In experiments on TiO2 (I41/amd), the density is 3.84 g/cm³ (anatase, specific gravity) and a = 3.78, c = 9.51 Å (anatase, 300 K). r2SCAN+D3(BJ) gives anatase TiO$_2$ (I4$_1$/amd) a D$_{calc}$ of 3.890 g/cm³, a mean nearest-neighbour distance of 1.933 angstrom, a unit cell dimension a of 3.782 angstrom, a c-axis length of 9.533 angstrom and an average distance from the Ti site to its 4 nearest neighbors of 1.933 angstrom. r2SCAN gives cubic Sr$_2$ZrSnO$_6$ (Fm$\bar{3}$m) a D$_{calc}$ of 5.789 g/cm³, a mean nearest-neighbour distance of 2.212 angstrom, a unit cell dimension a of 8.204 angstrom and an average distance from the Sn site to its 6 nearest neighbors of 2.036 angstrom. PBEsol predicts that tetragonal Ni$_8$Al (I4/mmm) has a D$_{calc}$ of 8.650 g/cm³, a mean nearest-neighbour distance of 2.444 angstrom, a unit cell dimension a of 7.388 angstrom, a c-axis length of 3.493 angstrom and an average distance from the Ni site to its 14 nearest neighbors of 2.607 angstrom. PBEsol predicts that trigonal FeCoGa (P3m1) has a D$_{calc}$ of 9.078 g/cm³, a mean nearest-neighbour distance of 2.421 angstrom, a unit cell dimension a of 3.979 angstrom, a c-axis length of 4.922 angstrom and a mean radius of the first coordination shell around the gallium site of 2.551 angstrom. In experiments on TaS2 (P-3m1), the density is 7.1 g/cm³ (1s, pycnometry) and a = 3.36, c = 5.9 Å (1T, 298 K, powder X-ray diffraction). r2SCAN+D3(BJ) predicts that 1T-TaS$_2$ has a D$_{calc}$ of 7.013 g/cm³, a mean nearest-neighbour distance of 2.464 angstrom, a unit cell dimension a of 3.363 angstrom, a c-axis length of 5.925 angstrom and a minimum nearest-neighbour distance for Ta of 2.464 angstrom. r2SCAN predicts that rhombohedral InB$_2$Al$_4$N$_7$ (R3m) has a D$_{calc}$ of 4.138 g/cm³, a mean nearest-neighbour distance of 1.768 angstrom, a unit cell dimension a of 3.019 angstrom, a c-axis length of 52.23 angstrom and an average distance from the B site to its 4 nearest neighbors of 1.744 angstrom. HSE06 gives monoclinic Tl$_2$PbZn$_2$S$_4$ (C2/m) a D$_{calc}$ of 6.297 g/cm³, a mean nearest-neighbour distance of 2.587 angstrom, a unit cell dimension a of 15.76 angstrom, a lattice parameter b of 3.973 angstrom, a c-axis length of 7.793 angstrom and a conventional unit-cell parameter β of 109.0 °. r2SCAN gives AgYS2O8 (C2/m) a D$_{calc}$ of 3.642 g/cm³, a mean nearest-neighbour distance of 1.598 angstrom, a unit cell dimension a of 8.640 angstrom, a lattice parameter b of 5.550 angstrom, a c-axis length of 7.422 angstrom and a conventional unit-cell parameter β of 94.85 °. PBEsol gives cubic MnCo (Pm$\bar{3}$m) a D$_{calc}$ of 8.533 g/cm³, a mean nearest-neighbour distance of 2.433 angstrom, a unit cell dimension a of 2.809 angstrom and an average distance from the Co site to its 8 nearest neighbors of 2.433 angstrom. rev-vdW-DF2 predicts that In2S2Te (R3m) has a D$_{calc}$ of 5.543 g/cm³, a mean nearest-neighbour distance of 2.727 angstrom, a unit cell dimension a of 3.911 angstrom, a c-axis length of 28.58 angstrom and an average distance from the In site to its 6 nearest neighbors of 2.785 angstrom. r2SCAN predicts that WPt6Ti5 (Cmmm) has a D$_{calc}$ of 14.47 g/cm³, a mean nearest-neighbour distance of 2.748 angstrom, a unit cell dimension a of 3.942 angstrom, a lattice parameter b of 11.79 angstrom, a c-axis length of 7.866 angstrom and an average distance from the Pt site to its 8 nearest neighbors of 2.774 angstrom. Experiment gives Ba2P2O7 (phase not stated) a density of 3.9 g/cm³ (293 K). r2SCAN predicts that monoclinic Ba$_2$P$_2$O$_7$ (C2/m) has a D$_{calc}$ of 4.075 g/cm³, a mean nearest-neighbour distance of 1.734 angstrom, a unit cell dimension a of 7.475 angstrom, a lattice parameter b of 10.08 angstrom, a c-axis length of 4.901 angstrom and a conventional unit-cell parameter β of 98.26 °. r2SCAN+D3(BJ) predicts that monoclinic ZrMoS$_4$ (C2/m) has a D$_{calc}$ of 4.400 g/cm³, a mean nearest-neighbour distance of 2.460 angstrom, a unit cell dimension a of 13.03 angstrom, a lattice parameter b of 3.423 angstrom, a c-axis length of 5.961 angstrom and a conventional unit-cell parameter β of 116.5 °. HSE06 predicts that rhombohedral CdAl$_4$P$_4$S (R3m) has a D$_{calc}$ of 2.941 g/cm³, a mean nearest-neighbour distance of 2.367 angstrom, a unit cell dimension a of 3.899 angstrom, a c-axis length of 48.41 angstrom and an average distance from the S site to its 4 nearest neighbors of 2.476 angstrom. r2SCAN gives tetragonal RuPdSi (P4/nmm) a D$_{calc}$ of 8.807 g/cm³, a mean nearest-neighbour distance of 2.333 angstrom, a unit cell dimension a of 3.907 angstrom, a c-axis length of 5.819 angstrom and an average distance from the Ru site to its 8 nearest neighbors of 2.567 angstrom. r2SCAN predicts that ZrNi3Ge2 (P63/mmc) has a D$_{calc}$ of 8.294 g/cm³, a mean nearest-neighbour distance of 2.431 angstrom, a unit cell dimension a of 3.959 angstrom, a c-axis length of 12.17 angstrom and an average distance from the Zr site to its 14 nearest neighbors of 2.938 angstrom. PBEsol predicts that orthorhombic CdSn$_2$Se$_2$Te (Fmmm) has a D$_{calc}$ of 6.616 g/cm³, a mean nearest-neighbour distance of 2.951 angstrom, a unit cell dimension a of 5.922 angstrom, a lattice parameter b of 5.938 angstrom, a c-axis length of 18.14 angstrom and an average distance from the Cd site to its 6 nearest neighbors of 2.984 angstrom. PBEsol gives orthorhombic Ni$_2$AlB$_2$ (Cmmm) a D$_{calc}$ of 6.066 g/cm³, a mean nearest-neighbour distance of 2.016 angstrom, a unit cell dimension a of 2.973 angstrom, a lattice parameter b of 11.01 angstrom, a c-axis length of 2.776 angstrom and an average distance from the Ni site to its 6 nearest neighbors of 2.159 angstrom. HSE06 predicts that Sr2Sc2O5 (P4/mmm) has a D$_{calc}$ of 4.423 g/cm³, a mean nearest-neighbour distance of 2.175 angstrom, a unit cell dimension a of 4.062 angstrom, a c-axis length of 7.852 angstrom and an average distance from the Sc site to its 5 nearest neighbors of 2.037 angstrom. rVV10 predicts that monoclinic C$_6$H$_2$Cl$_2$Te$_4$ (P2$_1$/c) has a D$_{calc}$ of 3.913 g/cm³, a mean nearest-neighbour distance of 1.650 angstrom, a unit cell dimension a of 9.157 angstrom, a lattice parameter b of 5.800 angstrom, a c-axis length of 11.92 angstrom and a conventional unit-cell parameter β of 118.5 °. r2SCAN predicts that orthorhombic CaPdSi$_3$ (Cmmm) has a D$_{calc}$ of 4.182 g/cm³, a mean nearest-neighbour distance of 2.502 angstrom, a unit cell dimension a of 3.978 angstrom, a lattice parameter b of 22.18 angstrom, a c-axis length of 4.155 angstrom and an average distance from the Pd site to its 5 nearest neighbors of 2.413 angstrom. HSE06 gives K4CuBr5 (R3m) a D$_{calc}$ of 2.352 g/cm³, a mean nearest-neighbour distance of 2.968 angstrom, a unit cell dimension a of 4.862 angstrom, a c-axis length of 64.09 angstrom and an average distance from the K site to its 4 nearest neighbors of 3.150 angstrom. r2SCAN gives Cu4HfGeO8 (C2/m) a D$_{calc}$ of 6.934 g/cm³, a mean nearest-neighbour distance of 1.951 angstrom, a unit cell dimension a of 10.40 angstrom, a lattice parameter b of 5.917 angstrom, a c-axis length of 6.048 angstrom and a conventional unit-cell parameter β of 125.4 °. r2SCAN predicts that rhombohedral CsRhS$_2$ (R3m) has a D$_{calc}$ of 5.523 g/cm³, a mean nearest-neighbour distance of 2.657 angstrom, a unit cell dimension a of 3.732 angstrom, a c-axis length of 22.43 angstrom and an average distance from the Rh site to its 6 nearest neighbors of 2.430 angstrom.